* B2 cesium iodide: SCAN directionally averaged hole effective mass (harmonic mean) 0.988 m₀
* Ca2ZnN2 (space group I4/mmm), -0.8% biaxial strain in the (001) plane: DFT (PBE) volume per atom 16.1 A^3/atom [measured: unstrained Ca2ZnN2 (I4/mmm): volume 16.26 Å³/atom (diffraction)]